Computed values

formula	space group	case	theory	remark	result	measured
InPdYO4	I4mm, no. 107	-	RPBE	doubtful: it includes the strain energy of another functional's geometry	ΔHf -1.72 eV per atom	-
Sn2AgLi	P-3m1, no. 164	-	PBEsol	-	atomic volume 22.8 Å3/atom	-
ordered Hg0.5Zn0.5Se0.5Te0.5	P3m1, no. 156	-	PBEsol	-	volumetric mass density 6.923 g/cm^3; mean nearest-neighbour distance 2.593 Å; unit-cell parameter a 4.280 Å; length of lattice vector c 7.145 Å; mean distance between the mercury site and the 4 closest atoms 2.727 Å	-
Zn2MgO3	P3m1, no. 156	-	LDA	-	atomic volume 11.4 Å3/atom	-
GeSi6C7	R3m, no. 160	-	HSE06+D3(BJ)	-	calculated bandgap 2.58 eV	-
CsCl-type MoTa	-	[001], [110] shear strain component = +3.6%	EAM (force field)	-	strain energy 6.722 meV atom⁻¹; τ 3.589 GPa	-
InLiO2	R-3m, no. 166	-	MACE-MPA-0 (machine-learned potential)	-	θD from elastic constants 407.9 K	-
WTiHf2Si8	C222, no. 21	[001], [100] shear strain component = +1.12%	PBE	-	mean nearest-neighbour distance 2.572 Å; minimum distance from Ti to its nearest neighbors 2.626 Å; largest Ti–ligand distance in the first coordination shell 2.885 Å	-
SnTe2	Fd-3m, no. 227	(001)-plane biaxial strain: -1.5%	PET-MAD-S 1.6 (machine-learned potential)	-	strain energy 2.091 meV atom⁻¹; direction-averaged in-plane stress σip (positive for tension) -0.653 GPa	-
ZnK4P2	R-3m, no. 166	(0001)-plane biaxial strain: +0.5%	revPBE	-	atomic volume 35.9 Å3/atom	unstrained ZnK4P2 (R-3m): volume 34.53 Å³/atom (diffraction)
Sc2YN3	Immm	-	MACE-MPA-0 (machine-learned potential)	-	Voigt–Reuss–Hill shear modulus 144.2 GPa; VRH Young's modulus 344.6 GPa; ν_VRH 0.195; isotropic aggregate VP 8.889 km/s; polycrystalline transverse sound velocity 5.474 km/s; θD from elastic constants 770.7 K	-
trigonal Se	P3221	+1.6% biaxial strain in the (0001) plane	PBEsol+D3	-	strain energy 1.990 meV atom⁻¹; direction-averaged in-plane stress σip (positive for tension) 0.807 GPa	-
Sn2CuAg	P-6m2, no. 187	-	TPSS	-	near-Fermi-level density of states (DOS, window half-width ≈ 0.2 eV) 0.381 states/eV per atom	-
AlYO3	R-3c, no. 167	[0001], [1-100] shear strain component = +2.25%	PBEsol	without LO-TO splitting	highest Γ-point phonon frequency 764 cm^-1	-
NbRu	P-6m2	on the lattice of NbCu	r²SCAN	-	near-Fermi-level density of states (DOS, window half-width ≈ 0.2 eV) 1.190 states/eV per atom; mean Fermi speed 4.471 10⁵ m/s	-
ordered Zr0.25Ti0.75Si	Pm, no. 6	-	PBE	-	unit-cell parameter a 5.099 Å; lattice constant b 3.687 Å; length of lattice vector c 6.675 Å; volumetric mass density 4.594 g/cm^3; mean nearest-neighbour distance 2.518 Å; angle β between the conventional lattice vectors a and c 90.61 degrees	-
Al5Ni3CoRu	Amm2, no. 38	+3% strain applied along the [010] axis	PBE	-	total magnetic moment per atom 0.08 μB/atom	-
AgNaCl2	P4/mmm, no. 123	-	GW (G0W0@PBE)	-	calculated bandgap 2.89 eV	-
Sc4AlN5	Immm	-	mBJ	-	calculated lowest direct band-gap energy E_dir 1.675 eV	-
TaCu3Se2S2	Cmm2, no. 35	-	PET-MAD-S 1.6 (machine-learned potential)	-	ΔHf -0.68 eV per atom	-
AuInO2	R-3m	on the lattice of AgInO2	PBEsol	-	near-Fermi-level density of states (DOS, window half-width ≈ 0.2 eV) 0.186 states/eV per atom; mean Fermi speed 2.057 10⁵ m/s; Voigt–Reuss–Hill shear modulus 36.53 GPa; VRH Young's modulus 100.4 GPa; C11 170.6 GPa; C12 81.69 GPa	-
ZnMn2Te3	P-3m1, no. 164	-1% strain applied along the [0001] axis	r²SCAN	-	near-Fermi-level density of states (DOS, window half-width ≈ 0.2 eV) 0.442 states/eV per atom; DOS spin polarization near EF 10.38 %; maximum spin magnetic moment on a single atom 4.181 μB	-
ordered CdS0.5Se0.5	R-3m, no. 166	-	PBEsol	without LO-TO splitting	highest Γ-point phonon frequency 217 cm^-1	-
ordered Zr0.5Ti0.5I4	C2, no. 5	(100)-plane biaxial strain: -0.5%	HSE06	-	calculated lowest direct band-gap energy E_dir 2.022 eV	-